Calculated properties

MgSe2Zn (space group P3m1, trigonal) was studied in DFT (PBE), where its calculated smallest direct gap equals 1.686 eV. Within DFT (LDA), GeSb2Se4 (space group R3m, rhombohedral) is found to have a calculated smallest direct gap of 0.309 eV. Within HSE06@PBE, a (110)-oriented surface of AlGaN2 (space group P4/mmm, tetragonal) (6.2 Å thick film) is found to have a calculated smallest direct gap of 2.447 eV. Experimentally, bulk MgWO4 (wolframite, P2/c) has a band gap of 4.06 eV (direct, optical absorption). The (001) surface of wolframite-type MgWO4 (space group P2/c) (7.5 Å film) was studied in DFT (PBEsol), where its calculated smallest direct gap equals 2.849 eV. The (10-10) surface of Li2HCl (space group R-3m) (6.7 Å film) was studied in PBE+D3(BJ), where its calculated smallest direct gap equals 3.168 eV. The (010) surface of LiC (space group Immm) (7.2 Å film) was studied in PBEsol+D3, where its calculated smallest direct gap equals 2.745 eV. A freestanding sheet of Janus SSeSn (1L) was studied in r2SCAN+D3(BJ), where its calculated smallest direct gap equals 1.749 eV. Within DFT (PBE), AlCu2InSe4 (space group P-3m1, trigonal) is found to have a calculated smallest direct gap of 0.642 eV. In the lab, B6As (R-3m) shows a smallest direct gap of 3.46 eV (film, room-temperature spectroscopic ellipsometry). Within DFT (PBEsol), a (10-11)-oriented surface of B6As (boron subarsenide) (space group R-3m, rhombohedral) (9.7 Å thick film) is found to have a calculated smallest direct gap of 0.273 eV. A sheet of WMo2S6 (space group Cm) (2 layers) was studied in hybrid DFT (HSE06), where its calculated smallest direct gap equals 1.715 eV. In the lab, ZrTiO4 (alloy, Pbcn) shows a band gap of 3.65 eV (diffuse reflectance at room temperature). Within DFT (PBEsol), ZrTiO4 (space group C2/m) is found to have a calculated smallest direct gap of 3.424 eV. A (100)-oriented surface of Ag3CsS2 (space group C2/m, monoclinic) (7.3 Å thick film) was studied in DFT (r2SCAN), where its calculated smallest direct gap equals 1.280 eV.